Calculated properties

| Formula | Symmetry | Case | Method | Remark | Result | measured |
|---|---|---|---|---|---|---|
| GeAs$_2$Te$_4$ | R$\bar{3}$m | - | optB88-vdW | - | formation enthalpy -0.04 eV per atom | - |
| CaLuS2 | P4/mmm | - | DFT (PBEsol) | without LO-TO splitting | highest-frequency Γ mode without LO–TO splitting 337 cm⁻¹ | - |
| AlAcF$_6$ | R$\bar{3}$m | under 8 GPa | DFT (r2SCAN) | - | a 6.911 Å; c-axis length 6.676 Å; crystal density 6.638 g cm⁻³; mean NN distance 1.880 Å; average nearest-neighbor distance at the 6-coordinate Al site 1.780 Å | - |
| Cd$_5$S$_3$Se$_2$ | R$\bar{3}$m | - | DFT (r2SCAN) | without LO-TO splitting | highest-frequency Γ mode without LO–TO splitting 268 cm⁻¹ | - |
| Al3GaSnSb2Te | Cm | - | DFT (r2SCAN) | - | crystal density 4.460 g cm⁻³; mean NN distance 2.653 Å; a 8.761 Å; b 8.752 Å; c-axis length 7.588 Å; lattice parameter β (conventional cell) 124.9 deg | - |
| CuZnLa$_2$ | Amm2 | - | hybrid DFT (HSE06) | - | density of states N(E) averaged over approximately E$_F$ ± 0.2 eV 0.858 states/eV per atom; mean magnitude of the group velocity on the Fermi surface 2.424 10⁵ m/s | - |
| SnMn$_2$O$_4$ | Cmmm | - | AM05 | doubtful | hole effective mass (harmonic mean over directions) 1.007 m₀ | - |
| MoLaN$_3$ | Pmc2$_1$ | - | DFT (r2SCAN) | - | volume 13.4 Å3/atom | - |
| TlHSe | Pm | on the lattice of CsHSe | r2SCAN+rVV10 | - | calculated bandgap 1.23 eV | - |
| NiTaSi | P$\bar{6}$2m | - | r2SCAN+rVV10+SOC | - | density of states N(E) averaged over approximately E$_F$ ± 0.2 eV 0.707 states/eV per atom | - |
| 3R-TaS$_2$ | - | ε$_{biax}$ = -1% in the (0001) plane | r2SCAN+rVV10 | - | volume 19.3 Å3/atom | unstrained TaS2 (Fmm2): volume = 35.06 Å³/atom (diffraction) |
| RuLaGeN | P4/nmm | - | DFT (PBEsol) | - | softest optical mode frequency at q = 0 (negative if unstable) 84.12 cm⁻¹; e-ph resistivity at 300 K (I ∥ ab) 35.16 μΩ cm; c-axis electron-phonon resistivity at 300 K 118.9 μΩ cm; total EPC strength λ 0.376; 300 K electron mean free path 5.367 nm | - |
| VMn2Si | Fm-3m | at 7.5 GPa | DFT (r2SCAN) | - | density of states N(E) averaged over approximately E$_F$ ± 0.2 eV 0.737 states/eV per atom; mean magnitude of the group velocity on the Fermi surface 2.713 10⁵ m/s | - |
| WVTe4 | Amm2 | - | hybrid DFT (HSE06) | - | total magnetic moment per atom 0.17 μB per atom | - |
| W$_2$N | P6$_3$/mmc | ε$_{biax}$ = +1.5% in the (10$\bar{1}$0) plane | hybrid DFT (HSE06) | - | softest optical mode frequency at q = 0 (negative if unstable) 56.68 cm⁻¹ | - |
| TaNbC | P31m | - | DFT (PBEsol) | - | softest optical mode frequency at q = 0 (negative if unstable) 125.2 cm⁻¹; e-ph resistivity at 300 K (I ∥ ab) 36.29 μΩ cm; c-axis electron-phonon resistivity at 300 K 26.68 μΩ cm; total EPC strength λ 0.288; 300 K electron mean free path 6.537 nm | - |
| Ga2AlInP4 | Cm, no. 8 | - | DFT (r2SCAN) | doubtful | static relative permittivity 12.1 | - |
| B$_2$NP | R3m | ε$_{biax}$ = +3% in the (10$\bar{1}$0) plane | PBE0 | - | calculated smallest direct gap 2.496 eV | - |
| Te$_2$As$_2$S | R$\bar{3}$m | under 2 GPa | HSE06+D3(BJ) | - | calculated bandgap 0.74 eV | - |
| Cu$_3$PtRh$_2$ | Amm2 | - | PET-MAD-S 1.6 (machine-learned potential) | - | softest optical mode frequency at q = 0 (negative if unstable) 110.4 cm⁻¹ | - |
| InCuSiS$_4$ | I$\bar{4}$ | ε$_{biax}$ = -1% in the (001) plane | r2SCAN+D4 | - | static relative permittivity 8.9 | - |
| TiZr$_2$Te$_6$ | R$\bar{3}$ | - | rVV10 | - | volume 30.3 Å3/atom | - |
| 4H-GeC | P63mc | - | N12 | - | volume 11.7 Å3/atom | - |
| KRbCsSb | F$\bar{4}$3m | - | DFT (PBEsol) | - | ν (Hill average) 0.247; polycrystalline longitudinal sound velocity 2.530 km/s; polycrystalline shear wave velocity 1.467 km/s; Θ$_D$ (elastic) 141.2 K | - |